Calculated properties

- Ruddlesden-Popper ZrBa₂O₄, at a pressure of 12 GPa: r²SCAN length of lattice vector a 4.083 angstrom, length of lattice vector c 13.08 angstrom, density 6.545 g/cm^3, mean nearest-neighbour (NN) spacing 2.190 angstrom, minimum first-shell distance around Zr 2.042 angstrom, distance from Zr to its farthest first-shell neighbor 2.093 angstrom [experiment: ZrBa2O4 (I4/mmm) at ambient pressure: a = 4.205, c = 13.587 Å (diffraction)]
- HfZr2SiC4 (P3m1): r²SCAN length of lattice vector a 3.461 angstrom, length of lattice vector c 11.44 angstrom, density 6.119 g/cm^3, mean nearest-neighbour (NN) spacing 2.074 angstrom, minimum first-shell distance around Si 1.890 angstrom, distance from Si to its farthest first-shell neighbor 2.078 angstrom
- Rb2LiRhBr6 (P-3m1), +3% uniaxial strain along [11-20]: r²SCAN length of lattice vector a 7.380 angstrom, length of lattice vector c 6.420 angstrom, density 4.091 g/cm^3, mean nearest-neighbour (NN) spacing 2.746 angstrom, distance from Rb to its farthest first-shell neighbor 3.805 angstrom, mean transverse normal strain -0.602 %
- monoclinic SnPbSTe (No. 12): r²SCAN length of lattice vector a 14.40 angstrom, b lattice parameter 4.369 angstrom, length of lattice vector c 7.580 angstrom, density 6.869 g/cm^3, mean nearest-neighbour (NN) spacing 2.983 angstrom, lattice parameter β (conventional cell) 100.1 °
- trigonal ZnCoSr₂O₂Se₂ (No. 156): HSE (remark: not the ground state) length of lattice vector a 4.028 angstrom, length of lattice vector c 11.78 angstrom, density 4.909 g/cm^3, mean nearest-neighbour (NN) spacing 2.171 angstrom
- CsCdCl2Br (P4/mmm): r²SCAN length of lattice vector a 5.276 angstrom, length of lattice vector c 5.518 angstrom, density 4.282 g/cm^3, mean nearest-neighbour (NN) spacing 2.881 angstrom, Cs–neighbour distance averaged over the 12 closest atoms 3.788 angstrom
- trigonal AlYN₂ (No. 156): r²SCAN length of lattice vector a 3.464 angstrom, length of lattice vector c 5.482 angstrom, density 4.194 g/cm^3, mean nearest-neighbour (NN) spacing 1.978 angstrom, minimum first-shell distance around Y 2.150 angstrom, distance from Y to its farthest first-shell neighbor 2.345 angstrom
- monoclinic ZnNiNa₂O₄ (No. 10): r²SCAN length of lattice vector a 5.253 angstrom, b lattice parameter 2.933 angstrom, length of lattice vector c 5.511 angstrom, density 4.837 g/cm^3, mean nearest-neighbour (NN) spacing 2.036 angstrom, lattice parameter β (conventional cell) 108.9 °